{"formula": "tantalum", "sg": "P6₃/mmc", "xc": "HSE06", "calculated band gap [eV]": 0.00, "expt.": "Ta (Im-3m): band gap 0 eV (a metal, no gap)"}
{"formula": "V3W3Mo2", "sg": "Immm", "case": "(100) surface, 4.6 Å film", "xc": "r2SCAN+rVV10+SOC", "work function [eV]": 4.29}